- tetragonal AgAuIn₄ (space group P4/nbm), superlattice with a 1 + 1 repeat: PBEsol (remark: doubtful) density of states within about 0.4 eV of the Fermi level 0.348 states/eV per atom
- tetragonal CaSSeY (space group P4/mmm), superlattice with a 1 + 1 repeat: r²SCAN density of states within about 0.4 eV of the Fermi level 0.298 states/eV per atom
- 1T-vanadium ditelluride: optPBE-vdW density of states within about 0.4 eV of the Fermi level 0.865 states/eV per atom, spin polarisation near the Fermi level 28.75 %, largest spin moment on one atom 0.912 μB
- tetragonal Ru₂Y₃Zn (space group P4/mmm): WC (remark: doubtful: the average over energy may be far from the value at the Fermi level itself, and can even change the other way) density of states within about 0.4 eV of the Fermi level 0.656 states/eV per atom
- trigonal CdSb₂Zn₂ (space group P3̄m1): LDA density of states within about 0.4 eV of the Fermi level 0.303 states/eV per atom
- L12 TiZn3 (space group Pm-3m): PBEsol density of states within about 0.4 eV of the Fermi level 0.719 states/eV per atom
- SrNiAu2 (space group R3m): vdW-DF-cx (remark: doubtful: the average over energy may be far from the value at the Fermi level itself, and can even change the other way) density of states within about 0.4 eV of the Fermi level 0.632 states/eV per atom
- cubic TiW (space group Pm3̄m): r²SCAN density of states within about 0.4 eV of the Fermi level 1.484 states/eV per atom
- cubic AlHfNiPd (space group F4̄3m): TM density of states within about 0.4 eV of the Fermi level 0.615 states/eV per atom
- tetragonal AgLa₄MgPb₂ (space group P4/mmm), superlattice with a 1 + 1 repeat: HSE06 density of states within about 0.4 eV of the Fermi level 0.638 states/eV per atom
- HfMn2AsP (space group Pmmn), 2 + 2 superlattice: PBEsol density of states within about 0.4 eV of the Fermi level 0.826 states/eV per atom
- tetragonal AlTa₂W (space group P4/mmm): PBEsol density of states within about 0.4 eV of the Fermi level 0.585 states/eV per atom
- orthorhombic molybdenum phosphide (space group Pnma): AM05 (remark: doubtful: the average over energy may be far from the value at the Fermi level itself, and can even change the other way) density of states within about 0.4 eV of the Fermi level 0.589 states/eV per atom
- SrRhO (space group P42/mmc): optB88-vdW density of states within about 0.4 eV of the Fermi level 0.699 states/eV per atom
- orthorhombic AuCuInZr₃ (space group Pmma), superlattice with a 2 + 2 repeat: PBEsol density of states within about 0.4 eV of the Fermi level 0.875 states/eV per atom
- hexagonal InScTe₂ (space group P6̄m2), superlattice with a 2 + 2 repeat: optPBE-vdW density of states within about 0.4 eV of the Fermi level 0.350 states/eV per atom
- cubic AgAuTi₆ (space group F4₁32), superlattice with a 2 + 2 repeat: r²SCAN density of states within about 0.4 eV of the Fermi level 1.072 states/eV per atom
- rhombohedral Cr₃Mo₃Si₂ (space group R32), superlattice with a 1 + 1 repeat: r²SCAN density of states within about 0.4 eV of the Fermi level 0.599 states/eV per atom
- rhombohedral CoIrLiSi (space group R3̄m), superlattice with a 2 + 2 repeat: LDA (VWN) density of states within about 0.4 eV of the Fermi level 0.571 states/eV per atom
- tetragonal CeClSe (space group P4/nmm): r²SCAN density of states within about 0.4 eV of the Fermi level 0.971 states/eV per atom, spin polarisation near the Fermi level 99.83 %, largest spin moment on one atom 0.985 μB
- rhombohedral CoHf₂IrNi₂Si₆ (space group R3m), superlattice with a 1 + 1 repeat: LDA density of states within about 0.4 eV of the Fermi level 0.346 states/eV per atom
- cubic AgLiMgY (space group F4̄3m), superlattice with a 1 + 1 repeat: MS2 density of states within about 0.4 eV of the Fermi level 0.822 states/eV per atom
- Mg2Pd3Au3 (space group P21/m), 2 + 2 superlattice: MGGAC density of states within about 0.4 eV of the Fermi level 0.332 states/eV per atom
- TiCoNiAl2 (space group Pc), 2 + 2 superlattice: optPBE-vdW density of states within about 0.4 eV of the Fermi level 0.908 states/eV per atom, spin polarisation near the Fermi level -9.00 %, largest spin moment on one atom 0.709 μB
- CdAlPd2 (space group Fm-3m): MS-B86bl density of states within about 0.4 eV of the Fermi level 0.369 states/eV per atom
- tetragonal SbTeU (space group P4/nmm): WC density of states within about 0.4 eV of the Fermi level 2.123 states/eV per atom, spin polarisation near the Fermi level 86.36 %, largest spin moment on one atom 2.297 μB; vs expt.: ordered moment 1.93 μB (tetragonal P4/nmm, single crystal, for U, magnetization)
- tetragonal BaBi₂Zn₂ (space group I4/mmm): SG4 density of states within about 0.4 eV of the Fermi level 0.282 states/eV per atom
- SrInBi2 (space group P4/mmm): HISS+SOC density of states within about 0.4 eV of the Fermi level 0.376 states/eV per atom
- tetragonal Au₂CuPdPt₂Ti₂ (space group P4̄m2), superlattice with a 1 + 1 repeat: r²SCAN density of states within about 0.4 eV of the Fermi level 0.553 states/eV per atom
- trigonal HfNbSe₂Te₂ (space group P3m1): r2SCAN+rVV10 density of states within about 0.4 eV of the Fermi level 0.428 states/eV per atom, shear modulus (Hill average) 23.45 GPa, Young's modulus (Hill average) 56.92 GPa, elastic constant C11 101.3 GPa, elastic constant C12 19.88 GPa, elastic constant C13 11.57 GPa
- hexagonal Co₅Pd (space group P6̄m2): PBEsol density of states within about 0.4 eV of the Fermi level 0.987 states/eV per atom, spin polarisation near the Fermi level -53.85 %, largest spin moment on one atom 1.716 μB
- orthorhombic Ir₂SnZr (space group Cmcm): vdW-DF-cx density of states within about 0.4 eV of the Fermi level 0.451 states/eV per atom